Simulation summary

K₂ScH₅ (#123) by DD-RSH-CAM => theoretical band gap 5.85 eV
4H-SnS2 (P63mc), +1% biaxial strain in the (0001) plane by LDA => theoretical band gap 0.95 eV; vs observed: unstrained SnS2 (4-layer polytype, P63mc): band gap = 2.22 eV (optical absorption)
Mg₄Co₃PtSb₄ (#215) by r2SCAN-L => theoretical band gap 0.00 eV
Ga2AlPAs2 (P3m1) by OFR2 => theoretical band gap 1.32 eV
Sc₂InGa₂N₅ (#12) by GW (G₀W₀@HSE06) => theoretical band gap 3.32 eV
Nb₂N (diniobium nitride) (#136) by PBEsol+DMFT => theoretical band gap 0.00 eV; vs observed: Nb2N (phase not stated): band gap = 0 eV (a metal, no gap)
RuPdP (F-43m) by HSE12 => theoretical band gap 0.00 eV
HgSb₂Se₂Cl₂ (#12), +2.4% (001) biaxial strain, out-of-plane dimension fixed by GW (G₀W₀@PBE) => theoretical band gap 1.59 eV